Within HSE06, SnPb5S2Te4 (Cm) is found to have a theoretical smallest direct gap of 0.993 eV and a m_h* (harmonic average over directions) of 0.161 m0.

Within r2SCAN+D3(BJ), rhombohedral AlGaSnI6 (aluminum gallium tin iodide) (No. 146) is found to have a theoretical smallest direct gap of 2.519 eV.

tetragonal AlB4N5 (No. 119) (-0.75% equibiaxial strain in (001)) was studied in HSE06, where its theoretical smallest direct gap equals 5.234 eV.

rhombohedral AgSr2O2I (No. 166) was studied in GW (G0W0@r2SCAN), where its theoretical smallest direct gap equals 4.331 eV.

Within HSE06, rhombohedral Al6Si5 (aluminum silicide) (No. 167) is found to have a theoretical smallest direct gap of 1.376 eV.

cubic Cs2PbZnF6 (cesium lead zinc fluoride) (No. 225) was studied in DD-r2SCANH, where its theoretical smallest direct gap equals 8.516 eV.

orthorhombic BN (boron nitride) (No. 42) was studied in HSE06, where its theoretical smallest direct gap equals 5.892 eV. Experiment gives BN (hexagonal (h-BN), P63/mmc) a smallest direct gap of 6.4 eV (film, 300 K, photocurrent spectroscopy).

Within DD-r2SCANH, CaTiF6 (Fm-3m) is found to have a theoretical smallest direct gap of 11.12 eV.

rhombohedral Zn3PbSe2Te2 (No. 160) (in the HgZn3Se2Te2 lattice) was studied in r²SCAN, where its theoretical smallest direct gap equals 1.131 eV.

rhombohedral Cd4SSeTe2 (No. 160) (+1% equibiaxial strain in (0001)) was studied in r²SCAN, where its theoretical smallest direct gap equals 0.554 eV.

Within vdW-DF, InTaO4 (C2/m) is found to have a theoretical smallest direct gap of 4.135 eV.

monoclinic Y3Sc2InN6 (yttrium scandium indium nitride) (No. 12) was studied in HSE06, where its theoretical smallest direct gap equals 1.706 eV.

Within LDA, rhombohedral AuGaO2 (gold gallium oxide) (No. 166) (at 20 gigapascals) (remark: doubtful: the gap is so narrow that the bands may be crossed or inverted) is found to have a theoretical smallest direct gap of 1.584 eV.

SrS (P63/mmc) was studied in RS-DDH, where its theoretical smallest direct gap equals 4.369 eV. In experiments on SrS (NaCl structure, Fm-3m), the smallest direct gap is 4.83 eV (2 K, at X).

tetragonal Al6As5Sb (No. 115) (at 2 gigapascals) was studied in HSE06, where its theoretical smallest direct gap equals 1.684 eV.

Within r2SCAN+D3(BJ)-ATM, orthorhombic Ag3PS4 (silver thiophosphate) (No. 31) (+1.5% (001) biaxial strain, out-of-plane dimension fixed) is found to have a theoretical smallest direct gap of 1.522 eV. Measurements on unstrained Ag3PS4 (Pmn21) find a band gap of 2.43 eV (powder, diffuse reflectance).

Within DD-RSH-CAM, Tl2SeI4 (I4/mmm) is found to have a theoretical smallest direct gap of 2.627 eV.

CuSc3N2S2 (P-4m2) was studied in r²SCAN, where its theoretical smallest direct gap equals 1.918 eV.

Within M08-HX, orthorhombic Zn3CdSeTe3 (No. 38) (+1% equibiaxial strain in (010)) is found to have a theoretical smallest direct gap of 4.144 eV.

Within HSE06, tetragonal KTaAs2 (potassium tantalum arsenide) (No. 122) (+1.6% (001) biaxial strain, out-of-plane dimension fixed) is found to have a theoretical smallest direct gap of 1.050 eV, an E_strain of 3.090 meV per atom and a mean biaxial stress (tension positive) of 0.861 GPa.

trigonal Cd4S3Te (No. 156) was studied in r2SCAN+D3(BJ), where its theoretical smallest direct gap equals 0.274 eV.

AgCl (P63/mmc) was studied in PBEsol+D3(BJ), where its theoretical smallest direct gap equals 1.362 eV. When AgCl (phase not stated) is measured, the smallest direct gap is 5.46 eV (4.2 K, exciton peak plus binding energy, optical absorption).

Within r²SCAN, rhombohedral Cs3Li3As2 (cesium lithium arsenide) (No. 166) is found to have a theoretical smallest direct gap of 1.901 eV.

rhombohedral CaIn2TiO6 (calcium indium titanium oxide) (No. 146) was studied in r2SCAN+D3(BJ), where its theoretical smallest direct gap equals 3.417 eV.

monoclinic CdSbO2F (No. 11) was studied in HSE06+D3(BJ), where its theoretical smallest direct gap equals 3.261 eV and its m_h* (harmonic average over directions) equals 0.812 m0.

Within HSE06, monoclinic InGa3Al2Sb6 (indium gallium aluminum antimonide) (No. 8) is found to have a theoretical smallest direct gap of 0.815 eV.

Within HSEsol, hexagonal NaBeSb (sodium beryllium antimonide) (No. 187) is found to have a theoretical smallest direct gap of 1.940 eV.

Rb2KTlCl4 (P2/m) was studied in HSE06, where its theoretical smallest direct gap equals 5.143 eV.

Within HSE06, trigonal Cs2AgRhCl6 (cesium silver rhodium chloride) (No. 164) is found to have a theoretical smallest direct gap of 2.594 eV.

Within HSE06, monoclinic Na2KPO3S (No. 8) (-1% equibiaxial strain in (001)) is found to have a theoretical smallest direct gap of 5.750 eV.

rhombohedral Zn2Cd3S3Se2 (No. 160) was studied in HSE06, where its theoretical smallest direct gap equals 2.159 eV and its m_h* (harmonic average over directions) equals 0.351 m0.

ZrSi2O6 (P-31m) was studied in vdW-DF-cx, where its theoretical smallest direct gap equals 3.800 eV.